Calculated properties

[RPA] SrB4O7 [Pmn21], on the r2SCAN structure: formation energy = -2.88 eV per atom [experimental value: formation enthalpy = -3332.6 kJ/mol (orthorhombic, 298 K)]
[PBE+D3] FeB-type titanium monosilicide [Pnma]: formation energy = -0.86 eV per atom [experimental value: formation enthalpy = -39.2 kcal/mol (298 K)]
[B3LYP] Nb2AlC MAX phase [P63/mmc]: elastic constant C33 = 294 GPa, elastic constant C44 = 135 GPa, elastic constant C66 = 110 GPa
[vdW-DF2] löllingite-type ruthenium diarsenide: volume = 19.1 Å³ per atom [experimental value: volume = 16.61 Å³/atom (diffraction)]
[GGA-PBEsol] rutile-type iridium oxide: formation energy = -0.88 eV per atom [experimental value: formation enthalpy = -250 kJ/mol]
[r²SCAN0] orthorhombic CaZrO3 [Pnma]: calculated least direct gap = 6.85 eV
[r²SCAN+D4] orthorhombic cesium lead bromide [Pnma]: volume = 39.9 Å³ per atom [experimental value: volume = 39.83 Å³/atom (diffraction)]
[r²SCAN] rock-salt samarium monosulfide, explicit 4f valence electrons: formation energy = -2.46 eV per atom [experimental value: formation enthalpy = -103.2 kcal/mol (298 K)]